At the HSE06@PBE level, the (001) surface of rock-salt MgS [Fm-3m] (15.7 Å film) shows a conduction band minimum below the vacuum level of 2.33 eV. At the r2SCAN+rVV10 level, MgPb [Pmma, #51] (remark: doubtful: the k-mesh, or the interpolation on it, may be too coarse) shows a near-Fermi-level density of states (DOS, window half-width ≈ 0.2 eV) of 0.370 states/eV per atom. At the PBE+D3(BJ) level, ZrCl₄ [P2/c, #13] shows a formation enthalpy of -1.95 eV atom⁻¹. Measurements on it find a formation enthalpy of -981.8 kJ/mol, or -2.035 eV/atom. According to LDA, VMn₇C₂ [P4/mmm, #123] (remark: doubtful) has a formation enthalpy of 0.00 eV atom⁻¹. At the PBE+D3(BJ) level, Al3GaF12 [Im-3m] (remark: doubtful: it includes the strain energy of another functional's geometry) shows a formation energy referenced to the Pm3̄m phases of AlF₃ and GaF₃ of 9.175 meV per atom. At the LDA level, a freestanding sheet of WReS₃Te [P2₁/m, #11] (2 layers) shows a near-Fermi-level density of states (DOS, window half-width ≈ 0.2 eV) of 0.435 states/eV per atom. At the GGA-PBE level, a neutral tantalum interstitial (Taᵢ) in Ta [Im3̄m, #229] (32-atom cell, from the pure elements) shows a defect formation enthalpy ΔH_f of 6.81 eV. At the PBE+U level, an antimony dopant on a titanium site (Sb_Ti) in tetragonal perovskite PbTiO₃ (under +2% of biaxial strain in the (001) plane, 1 in 8) (remark: doubtful) shows a net spin magnetic moment per cell of 0.003 Bohr magnetons and a maximum local spin moment of 0.002 Bohr magnetons. According to GGA-PBEsol, a neutral magnesium vacancy defect (v_Mg) in MgZnSi₂O₆ [R3, #146] (40-atom cell) has a net spin magnetic moment per cell of 2 Bohr magnetons and a maximum local spin moment of 0.146 Bohr magnetons. At the GGA-PBE level, a nitrogen dopant on an oxygen site (N_O) (next to 1 Ge and 2 Hf) in HfGeO₄ [Cmmm, #65] (25% N) shows a net spin magnetic moment per cell of 1 Bohr magnetons and a maximum local spin moment of 0.574 Bohr magnetons. At the SevenNet-l3i5 (machine-learned potential) level, KLaHf2O6 [I-42m] shows a volume of 13.8 Å³ per atom. According to HSE06@PBE, the (100) facet of rutile-type ZrO₂ [P4₂/mnm, #136] (12.3 Å film) has a computed band-gap energy of 5.63 eV. In experiments on bulk ZrO2 (P21/c), the band gap is 5.5 eV. At the revPBE level, a (100)-cut slab of Pt₃Au₂Cu (about 9 Å thick (on the ordered crystal's own axes), with Ni for the outermost Au) shows a net magnetization of 0.23 μ_B/atom. According to GGA-PBE, the (001) facet of β-MoNi₄ (5.3 Å film) has a computed band-gap energy of 0.00 eV. In the lab, bulk MoNi4 (I4/m) shows a band gap of 0 eV (metallic, no gap). At the HSE06@PBE level, In₂GaAlN₄ [Cm, #8] shows a computed min. direct gap of 1.771 eV. According to GGA-PBEsol, a (110)-cut slab of Li₂AgPb (about 9 Å thick, with Sb for the outermost Pb) has a near-Fermi-level density of states (DOS, window half-width ≈ 0.2 eV) of 0.268 states/eV per atom.